Simulation summary

| Formula | Space group | System | Theory | Remark | Result | observed |
|---|---|---|---|---|---|---|
| Ge | P63/mmc | - | GFN1-xTB (tight binding) | - | average DOS within approximately ±0.4 eV of the Fermi level 0.471 states/eV per atom | - |
| ordered Sn<sub>0.25</sub>Ge<sub>0.75</sub> | R3m, no. 160 | neutral vacancy on the Sn sublattice (VSn), 28-atom cell | r²SCAN | - | average outward displacement of the defect's nearest neighbors -0.459 Å; displacement d<sub>max</sub> of the most displaced host atom 0.614 Å | - |
| (100)-oriented CrPAs surface | C2/m, no. 12 | 3.6 Å film | PBEsol | doubtful | electron work function 4.59 eV | - |
| NbSeSBr2 | P-1 | sheet, 1 layer | HSE06@PBE | - | conduction band minimum below the vacuum level 3.23 eV | - |
| Ru2GeSi | P21 | - | PET-OMAD-S+D3(BJ) (machine-learned potential) | - | formation energy per atom -0.58 eV/atom | - |
| Y<sub>2</sub>ScAlO<sub>6</sub> | R3, no. 146 | - | MACE-MPA-0 (machine-learned potential) | - | formation energy per atom -3.47 eV/atom | - |
| Co<sub>2</sub>FeAl | Fm-3m, no. 225 | Cr replacing Fe (CrFe), 1 in 8 | PBEsol | - | average DOS within approximately ±0.4 eV of the Fermi level 0.514 states/eV per atom; net μ<sub>spin</sub> per cell 37.68 μ_B; max. atomic spin moment m<sub>s</sub> 2.704 μ_B | - |
| BiSb<sub>3</sub>Se<sub>3</sub>Te<sub>3</sub> | Cm, no. 8 | 2D slab, 1 layer | RPBE+D3 | doubtful | E<sub>vac</sub> − E<sub>VBM</sub> 4.85 eV | - |
| (110)-oriented rock salt YBi surface | Fm-3m, no. 225 | 11.0 Å film | vdW-DF-cx | - | average DOS within approximately ±0.2 eV of the Fermi level 0.332 states/eV per atom | - |
| (110)-oriented TaNiSi surface | F-43m, no. 216 | 6.0 Å film | WC | - | average DOS within approximately ±0.2 eV of the Fermi level 0.608 states/eV per atom | - |
| W2TiMoO8 | Cm | N substituting for O (site 6 of 8), 6.25% N | r²SCAN | - | unit-cell edge length a 9.831 Å; b 3.946 Å; lattice constant c 7.819 Å; mean dopant–neighbour distance over the 3 closest atoms 1.943 Å; change in average atomic volume 2.276 % | - |
| akimotoite (MgSiO3) | R-3 | Bi substituting for Mg, 1 in 8 | PBEsol | - | substitution energy E<sub>sub</sub> 8.66 eV | - |
| Mo2SeTe3 | Pm | sheet, 1 layer | PBE+D3(BJ) | - | formation energy per atom -0.26 eV/atom | - |
| (110)-oriented pyrite-type ZnSe<sub>2</sub> surface | - | 4.4 Å film | HSE06@PBE | - | calculated bandgap 1.93 eV | - |
| K4Na4AsPCl2 | Pm | Se substituting for Cl (site 2 of 2), 1 in 4 | PET-OMAD-S (machine-learned potential) | - | substitution energy E<sub>sub</sub> 0.71 eV | - |
| C49 TiSi2 | Cmcm | (001) surface, 7.1 Å film | PW91 | doubtful: it includes the strain energy of another functional's geometry | surface energy σ 1.56 J/m2 | - |
| MnPdTe<sub>2</sub> | P-3m1, no. 164 | - | PBEsol | - | unit-cell edge length a 4.127 Å; lattice constant c 5.692 Å; ρ 8.237 g/cm3; average nearest-neighbor distance 2.768 Å; minimum nearest-neighbour distance 2.761 Å | - |
| HgSnCO | R3m | (11-20) surface, 10.9 Å film | r2SCANh | - | E<sub>vac</sub> − E<sub>VBM</sub> 5.76 eV | - |
| TaSiAs | P4/nmm | (100) surface, 5.2 Å film | r2SCAN+rVV10 | - | average DOS within approximately ±0.2 eV of the Fermi level 0.771 states/eV per atom | - |
| MoSeTe | P3m1 | sheet, 3 layers | rev-vdW-DF2 | doubtful | E<sub>vac</sub> − E<sub>VBM</sub> 5.14 eV | - |
| Ti<sub>2</sub>AuCu | P4mm, no. 99 | - | PBEsol | without LO-TO splitting | maximum zone-center phonon frequency (no LO-TO splitting) 307 cm⁻¹ | - |
| ordered Cd<sub>0.8</sub>Zn<sub>0.2</sub>S<sub>0.6</sub>Se<sub>0.4</sub> | Imm2, no. 44 | - | PBEsol | - | electron effective mass 0.09 m₀ | - |
| SrCd2P2 | P-3m1 | (0001) surface, 7.3 Å film | PBE | - | calculated min. direct gap 0.706 eV | SrCd2P2 (P-3m1): band gap 1.29 eV (a direct gap, at 298 K, by photoluminescence, on a powder) |
| (010)-oriented CrVP<sub>2</sub> surface | Imm2, no. 44 | 6.3 Å film | WC | doubtful: it includes the strain energy of another functional's geometry | surface energy σ 2.84 J/m2 | - |